Simulation summary

formula & space group & system & observed & functional & volume [Å³/atom] \\
\hline
orthorhombic Ti₃IrPd₂Ge₂Si & Amm2 & - & - & GGA-PBEsol & 14.9 \\
orthorhombic Lu₄CO₃ & Cmmm & -1.5% (001) biaxial strain & - & GGA-PBEsol & 12.8 \\
ScZr2Au3Al3 & Amm2 & - & - & r2SCAN-L & 18.6 \\
hexagonal ordered In₀.₂₅Al₀.₇₅S & P6₃mc & +3% (0001) biaxial strain & - & rev-vdW-DF2 & 23.8 \\
monoclinic Ag₄SiGeS₆ & Cm & P = 4 GPa & - & GGA-PBEsol & 19.7 \\
tetragonal K₂PbF₂I₄ & I4/mmm & - & - & SevenNet-l3i5 (machine-learned potential) & 35.9 \\
Gd2CuO4 & I4/mmm & at 4 GPa & Gd2CuO4 (I4/mmm) at ambient pressure: volume = 12.75 Å³/atom (diffraction) & PET-OMat-S (machine-learned potential) & 12.7 \\
rhombohedral Ca₄N₂HBr & R3̄m & - & - & DFT-LDA & 16.9 \\